- monoclinic silver zinc fluoride (Ag3ZnF6) in P2_1/c, No. 14: DFT (r2SCAN) gap slope with pressure 8.0 meV/GPa, calculated gap slope with log volume -0.57 eV, calculated least direct gap slope with log volume -0.59 eV, log moment slope with log volume 0.12, hydrostatic bulk modulus 71.1 GPa
- monoclinic MgCu2SiSe2S2 in C2, No. 5: DFT (r2SCAN) gap slope with pressure 70.8 meV/GPa, calculated gap slope with log volume -5.19 eV, calculated least direct gap slope with log volume -5.19 eV, hydrostatic bulk modulus 73.4 GPa
- orthorhombic cesium lithium sulfate in Pnma, No. 62: DFT (r2SCAN) gap slope with pressure 173 meV/GPa, calculated gap slope with log volume -5.02 eV, calculated least direct gap slope with log volume -5.02 eV, hydrostatic bulk modulus 29.1 GPa
- monoclinic CsAs3O8 in C2/c, No. 15: DFT (r2SCAN) gap slope with pressure 93.3 meV/GPa, calculated gap slope with log volume -6.11 eV, calculated least direct gap slope with log volume -6.11 eV, hydrostatic bulk modulus 65.5 GPa
- monoclinic copper pyrovanadate in C2/c, No. 15: DFT (r2SCAN) gap slope with pressure -64.6 meV/GPa, calculated gap slope with log volume 1.12 eV, calculated least direct gap slope with log volume -0.07 eV, log moment slope with log volume -0.15, hydrostatic bulk modulus 17.4 GPa [expt.: bulk modulus 53.9 GPa (single crystal, single-crystal X-ray diffraction in helium)]
- trigonal AgAsSeO6 in P312, No. 149: DFT (r2SCAN) gap slope with pressure -56.6 meV/GPa, calculated gap slope with log volume 4.52 eV, calculated least direct gap slope with log volume 3.55 eV, hydrostatic bulk modulus 79.8 GPa
- orthorhombic C6H13ClN2 in Cmc2_1, No. 36: r²SCAN+rVV10 gap slope with pressure -2.4 meV/GPa, calculated gap slope with log volume 0.03 eV, calculated least direct gap slope with log volume 0.00 eV, hydrostatic bulk modulus 13.2 GPa
- triclinic C10H8N2O4Zn in P-1, No. 2: r²SCAN+rVV10 gap slope with pressure 16.8 meV/GPa, calculated gap slope with log volume -0.26 eV, calculated least direct gap slope with log volume -0.26 eV, hydrostatic bulk modulus 15.2 GPa